compound, symmetry, system, functional, remark, result, experiment
Mg3Cd3S5Se, #156, -, PET-OMAD-S (machine-learned potential), -, isotropic shear modulus μ (Hill approximation) 15.39 GPa; Hill-averaged Young's modulus 42.27 GPa; single-crystal elastic constant C11 77.75 GPa; single-crystal elastic constant C12 48.72 GPa; single-crystal elastic constant C13 41.22 GPa; single-crystal elastic constant C33 82.79 GPa, -
MgHfAsP, #10, -, HSE, -, electronic density of states near the Fermi level (within about 0.4 eV) 0.103 states/eV per atom; mixing enthalpy with respect to R-3m MgHfAs2 and R-3m MgHfP2 10.62 meV/atom, -
HfPdCuGa, #216, -, RPA@r²SCAN, -, formation energy per atom -0.5 eV per atom, -
RuO2, #136, -, HISS, -, lowest Γ-point phonon frequency excluding acoustic modes (imaginary reported as negative) 206.5 1/cm, -
K2Mg2Si2O7, #162, -, SCAN0, -, calculated lowest direct bandgap 8.269 eV, -
ordered Ge0.75Si0.25, #156, "(0001) biaxial strain, ε = +2%", GGA-PBEsol, -, "E(ε) − E(0) 9.650 meV/atom; average in-plane normal stress (+ tensile, − compressive) 3.326 GPa", -
BaSrCa2O4, #65, -, GGA-PBEsol, doubtful, conduction-band effective mass 0.55 m_e, -
Ga2Sb, #194, -, GGA-PBEsol, -, atomic volume 21 A^3/atom, -
LiAg2NbSeS3, Cm, -, HSE, -, mass per unit volume 3.539 g cm⁻³; average nearest-neighbor distance 2.400 angstrom; cell parameter a 8.512 angstrom; cell length b 8.677 angstrom; lattice constant c 6.238 angstrom; lattice angle β of the conventional cell 91.92 deg, -
AlSb, P63/mmc, +2% biaxial strain in the (0001) plane, LDA, -, atomic volume 23 A^3/atom, unstrained AlSb (F-43m): volume = 28.86 Å³/atom (diffraction)
TiTaN2, #59, -, OFR2, doubtful: it includes the strain energy of another functional's geometry, formation energy per atom -1.6 eV per atom, -
CaLaLiS3, #12, -, r²SCAN, -, conduction-band effective mass 0.48 m_e, -